tetragonal Li2NbO7SrTa (P4/mmm), superlattice with a 2 + 2 repeat; MACE-MPA-0+D3(BJ) (machine-learned potential); V/N: 12.0 Å³ per atom
orthorhombic BeBrCl (Pbam), superlattice with a 1 + 1 repeat; PBE+D3(BJ); V/N: 24.5 Å³ per atom
rhombohedral BrClLi2 (R-3m), superlattice with a 2 + 2 repeat; DFT (PBE); V/N: 19.0 Å³ per atom
orthorhombic CoCu2Ni2Rh (Pmm2), superlattice with a 1 + 1 repeat; DFT (PBEsol); V/N: 11.3 Å³ per atom
monoclinic MoNb2S2Se6W (Pm), superlattice with a 2 + 2 repeat; r2SCAN+rVV10; V/N: 20.8 Å³ per atom
ZrTaW (Imma); DFT (PBEsol); V/N: 18.6 Å³ per atom
monoclinic CaCd2Cl8Mg (P2/m), superlattice with a 1 + 1 repeat; PBE+D3(BJ); V/N: 24.8 Å³ per atom
hexagonal CaClHO (P63mc); DFT (PBE); V/N: 16.4 Å³ per atom
tetragonal CHfNZr (P4/mmm); MACE-MPA-0 (machine-learned potential); V/N: 12.2 Å³ per atom
tetragonal LiS2Sb (P4/mmm); DFT (PBE); V/N: 20.2 Å³ per atom
vacancy-ordered double perovskite Cl6Rb2Sn; PET-OMat-S (machine-learned potential); V/N: 31.7 Å³ per atom; vs measured: volume 28.94 Å³/atom (diffraction)
cubic Mo2NbW (Fm-3m); PET-OMat-S (machine-learned potential); V/N: 16.4 Å³ per atom
Rh; DFT-LDA; V/N: 13.3 Å³ per atom; vs measured: volume 13.75 Å³/atom (diffraction)
cubic NiSiTi (F-43m); DFT (PBE); V/N: 14.4 Å³ per atom; vs measured: NiSiTi (Pnma): volume 13.19 Å³/atom (diffraction)
orthorhombic LiNaSb2Se4 (Pmm2), superlattice with a 1 + 1 repeat; DFT (PBE); V/N: 25.4 Å³ per atom
hexagonal CNb (P-6m2); MACE-MPA-0 (machine-learned potential); V/N: 11.8 Å³ per atom; vs measured: CNb (Fm-3m): volume 11.16 Å³/atom (diffraction)